DFT results

| compound | space group | system | functional | remark | result | lab value |
|---|---|---|---|---|---|---|
| Ba2CaWO6 | I4/m, no. 87 | - | HSE06@PBE | - | theoretical lowest direct band-gap energy E_dir 4.729 eV | optical gap = 3.6 eV (at room temperature, from the onset of optical absorption) |
| InN | F-43m | -2.4% biaxial strain in the (001) plane, other dimensions held | PBEsol | - | E(ε) − E(0) 18.30 meV per atom; mean in-plane stress (negative in compression) -7.848 GPa | - |
| SnSi4Ge5 | I-4, no. 82 | -0.8% uniaxial strain along [001] | r2SCAN | - | m_e* 0.27 m₀ | - |
| MgOsP2 | R3m, no. 160 | - | LDA | doubtful: it includes the strain energy of another functional's geometry | formation enthalpy 0.1 eV atom⁻¹ | - |
| CuFeCoAu | Pmm2 | -1.6% biaxial strain in the (001) plane | EAM (force field) | - | E(ε) − E(0) 1.499 meV per atom; mean in-plane stress (negative in compression) -1.063 GPa | - |
| Ba2AsVO6 | Pm, no. 6 | on the lattice of Ba2SbVO6 | PBEsol | doubtful: the k-mesh, or the interpolation on it, may be too coarse | total magnetic moment per atom 0.1 μB per atom | - |
| InGaSeTe | P-6m2, no. 187 | - | optB88-vdW | without LO-TO splitting | highest Γ-point phonon frequency 259 cm-1 | - |
| Li2CuAs | Fm-3m, no. 225 | on the lattice of Li2CuSb | r2SCAN | - | theoretical band gap 0.0 eV | - |
| SnO | - | sheet, +2.4% uniaxial strain along a shortest lattice vector | PBE | - | hole effective mass m_h* harmonically averaged over directions 4.454 m₀; E(ε) − E(0) -0.112 meV per atom; uniaxial stress (tension positive) -0.041 N/m | - |
| Cs2SrV4O12 | P4/mmm, no. 123 | +3% uniaxial strain along [001] | PBEsol0 | - | theoretical lowest direct band-gap energy E_dir 4.800 eV | - |
| CoRh2Ni3Al6 | Pmm2, no. 25 | - | SevenNet-0 (machine-learned potential) | - | lowest Γ-point phonon frequency excluding acoustic modes (imaginary reported as negative) 91.22 cm-1 | - |
| Cs4As3Cl3 | Cm, no. 8 | - | HSE06@PBE | - | theoretical band gap 1.0 eV | - |
| Sr2InPS6 | Pmm2 | - | PET-OMat-S (machine-learned potential) | without LO-TO splitting | highest Γ-point phonon frequency 478 cm-1 | - |
| HfO2 | C2/m, no. 12 | -1.6% biaxial strain in the (100) plane | r2SCAN | - | lattice constant a 13.20 Å; lattice constant b 3.886 Å; c lattice constant 6.850 Å; density 8.267 g/cm³; average nearest-neighbor distance ⟨d_NN⟩ 1.974 Å; minimum first-shell distance around O 1.900 Å | unstrained HfO2 (tetragonal, P42/nmc): density = 10.01 g/cm³ (high-temperature phase) |
| La3NbO7 | Cmmm, no. 65 | - | HSE06@PBE | - | theoretical lowest direct band-gap energy E_dir 4.945 eV | - |
| NbPO5 | C2/c | - | LAK | - | volume per atom 13 Å^3/atom | NbPO5 (P4/n): volume = 11.97 Å³/atom (298 K, diffraction) |